Calculated properties

r²SCAN predicts that tetragonal ZrPd2Si2 (I4/mmm) has a bulk modulus of 173 GPa.
r²SCAN gives orthorhombic BiCuS2 (Pnma) a bulk modulus of 55 GPa.
r²SCAN predicts that orthorhombic RbGd2Cl7 (Cmmm) has a bulk modulus of 32 GPa.
GGA-PBE predicts that tetragonal YFe2B2 (I4/mmm) has a bulk modulus of 126 GPa.
r2SCAN+rVV10 predicts that Cs3Sb2Br9 (P-3m1) has a bulk modulus of 16 GPa. Measurements on it find a bulk modulus of 13.1 GPa (trigonal layered halide perovskite, powder, high-pressure synchrotron XRD).
r²SCAN predicts that tetragonal MnAu2 (I4/mmm) has a bulk modulus of 130 GPa.
r²SCAN gives RbClO3 (R3m) a bulk modulus of 20 GPa.
r2SCAN+rVV10 predicts that monoclinic CuCdBr3 (Cc) has a bulk modulus of 21 GPa.
r²SCAN predicts that Au4In (P21/m) has a bulk modulus of 134 GPa.
r²SCAN gives EuAuGe (R32) a bulk modulus of 70 GPa.
r2SCAN+rVV10 predicts that trigonal Tl2Ag3InTe4 (P-3m1) has a bulk modulus of 34 GPa.
r²SCAN gives tetragonal LiMgNi4Ge2 (P4/mmm) a bulk modulus of 145 GPa.